Calculated properties

When AuCo2Sn2 (Pmma) (on the lattice of CuCo2Sn2) is calculated with PBEsol+DMFT, the computed band gap is 0.00 eV.
We ran LAK on SrTaNO2 (Ima2, orthorhombic) and found that its computed band gap is 1.48 eV. Experimentally, SrTaNO2 (I4/mcm) has a band gap of 2.1 eV.
When Ca2HfS4 (Pbam, orthorhombic) (lattice parameters set to Sr2HfS4 values) is calculated with PBEsol, the computed band gap is 1.50 eV.
We ran HSE06 on In3N2Sb (P31m, trigonal) (uniaxial strain ε = +2% along [0001]) and found that its computed band gap is 0.00 eV.
We ran LDA on VIrCoGe (P4mm) and found that its computed band gap is 0.00 eV.
When Mn2RuZnC (P4/mmm) is calculated with PBEsol+DMFT (remark: not the ground state), the computed band gap is 0.00 eV.
We ran PBEsol on cubic Laves phase LaNi2 and found that its computed band gap is 0.00 eV. In experiments on LaNi2 (phase not stated), the band gap is 0 eV (a metal, no gap).
We ran HSE06 on Li2HgSiS3Se (P1, triclinic) and found that its computed band gap is 3.37 eV.
We ran HSE06 on ZrTaMo2S8 (Pmm2, orthorhombic) ((010) plane strained biaxially by +2%, remaining dimensions unchanged) and found that its computed band gap is 0.00 eV.
We ran GW (G0W0 from r2SCAN) on AgGaS2 (R-3m) and found that its computed band gap is 1.86 eV. In the lab, AgGaS2 (I-42d) shows a band gap of 2.7 eV (300 K, thermal gap).
When CB4Cl6O (R3m, rhombohedral) is calculated with MN12-SX, the computed band gap is 5.48 eV.
We ran HSE06 on Mg2TeSO8 (P-4m2, tetragonal) and found that its computed band gap is 5.19 eV.
When V2CrCo9 (P4/mmm, tetragonal) is calculated with HSE12, the computed band gap is 0.00 eV.
When perovskite SrVO3 is calculated with AM05+U, the computed band gap is 0.00 eV.
When Ti2SiSbTe2 (P-4m2, tetragonal) (lattice parameters set to Ti2SiAsTe2 values) is calculated with rVV10, the computed band gap is 0.00 eV.
We ran r2SCAN on HfZr2CrN4 (C2, monoclinic) and found that its computed band gap is 0.00 eV.
When Ge3SiC4 (P-6m2, hexagonal) is calculated with rev-vdW-DF2, the computed band gap is 1.38 eV.
We ran r2SCAN on Ca5B3O9F (Cm, monoclinic) and found that its computed band gap is 4.86 eV.
When stannite Cu2HgSiTe4 (I-42m) (+2% uniaxial strain along [100]) is calculated with HSE06, the computed band gap is 0.78 eV.
We ran HSE06 on ScNb3C2P2 (P3m1, trigonal) (uniaxial strain ε = +0.5% along [1-100]) and found that its computed band gap is 0.00 eV.
When FeIrNiGa (F-43m, cubic) is calculated with PBEsol, the computed band gap is 0.00 eV.
When LaZnAl (P6_3mc, hexagonal) ([11-20]–[1-100] shear strain: +3.38%) is calculated with r2SCAN-L, the computed band gap is 0.00 eV.
We ran HSE12s on Nb2S2SeTe (Pm, monoclinic) and found that its computed band gap is 0.00 eV.
When Tl2NiSnTe4 (I-42m, tetragonal) is calculated with HSE06, the computed band gap is 0.95 eV.
We ran LDA on NiAs-type titanium(II) telluride (P6_3/mmc, hexagonal) (pressurized to 3 GPa) and found that its computed band gap is 0.00 eV.
We ran TASK on Al3B3N3SbP2 (P31m, trigonal) ((0001) plane strained biaxially by +1.5%, remaining dimensions unchanged) and found that its computed band gap is 1.31 eV.
When chalcopyrite lithium selenogallate (lattice parameters set to LiAlSe2 values) is calculated with HSE12, the computed band gap is 3.55 eV. Experimentally, unstrained LiGaSe2 (I-42d) has a band gap of 3.3 eV (powder, diffuse reflectance).
When FeHg2SeTe2 (C2/m) is calculated with PBEsol, the computed band gap is 0.00 eV.
When HfTi7O16 (P1) (-2% uniaxial strain along [001]) is calculated with GW (G0W0 from r2SCAN), the computed band gap is 3.84 eV.
We ran WC on Hf2GaC (R3m, rhombohedral) (pressurized to 8 GPa) and found that its computed band gap is 0.00 eV.
When AlGa3Sn4S4 (Pm, monoclinic) (pressurized to 4.5 GPa) is calculated with HSEsol, the computed band gap is 0.00 eV.
When TmMn2Ge2 (I4/mmm) is calculated with LDA (VWN), the computed band gap is 0.00 eV.